First-principles data

Formula, Symmetry, System, Method, Remark, Result, measured
tetragonal FeRu(1 1 0) surface, P4/mmm, d_slab = 3.6 Å, PBEsol, doubtful, WF 4.94 eV, -
cubic Cs₂ZrI₆, -, -, PET-OMat-S (machine-learned potential), -, volume 48.3 Å³/atom, -
hexagonal ordered Ge₁.₅Si₁.₅N₄, P-6, "point defect S_N (next to 3 Si), 1-in-16 replacement", PBE, -, a-axis lattice constant 8.132 Å; cell length c 3.023 Å; average distance from the dopant site to its 3 nearest neighbors 2.151 Å; volume change per atom 6.412 %, -
trigonal NbN, P-3m1, "point defect Cl_N, 1-in-18 replacement", MACE-MPA-0 (machine-learned potential), -, substitutional energy 2.99 eV, -
monoclinic CsTl₃Pb₄Br₁₂, Pm, -, PBE0@PBE, -, calculated electronic band gap 4.24 eV, -
tetragonal NaAgPdH₄, I-4m2, -, PBE, -, ΔE_f -0.02 eV atom⁻¹, -
orthorhombic Y₂CN₃Br, Cmmm, -, PBE, -, bulk modulus K 85 GPa, -
Hg4ZnTe5, I-4m2, "(100) surface, 9.3 Å film", PBE, -, surface energy per unit area 0.12 J/m^2, -
rock-salt HfN, Fm-3m, "Se substituting for N, 1 in 16", SevenNet-0 (machine-learned potential), -, substitutional energy 4.16 eV, -
orthorhombic LaAgHf₂O₆, Pmn2₁, "point defect N_O (site 3 of 4), 1-in-24 replacement", r²SCAN+D3(BJ)-ATM, -, total spin moment per cell 1 μ_B; maximum local spin moment 0.444 μ_B, -
cubic LiF(1 1 0) surface, Fm-3m, d_slab = 7.2 Å, PBE, -, electron affinity 1.11 eV, "LiF (Fm-3m): electron affinity = 1 eV (nanostructure, 15 nm nanocrystalline film on Si(001), not epitaxial, (e)"
rhombohedral ordered Zr₀.₅Ti₀.₅N, R-3m, "neutral point defect Oᵢ, calculated in a cell of 28 atoms", PBE, -, largest host-atom relaxation distance 0.298 Å, -
rhombohedral Hf₄CN₃, R-3m, "neutral point defect v_Hf (next to 3 C and 3 N), 32 atoms per supercell, pure elements as reference", PET-OMAD-S (machine-learned potential), -, defect formation energy 5.07 eV, -
GeSb2Se4, -, "neutral Se vacancy (site 3 of 4) in a sheet, 28-atom cell, from the pure elements", LDA, doubtful: it includes the strain energy of another functional's geometry, defect formation energy 1.71 eV, -
cubic Cs₂SnI₆, Fm-3m, -, PET-MAD-S 1.6 (machine-learned potential), -, volume 44.9 Å³/atom, "volume = 43.67 Å³/atom (293 K, diffraction)"
fcc Pt(1 1 0) surface, -, d_slab = 9.7 Å, r2SCAN, -, density of states within about 0.2 eV of the Fermi energy 1.646 states/eV per atom, -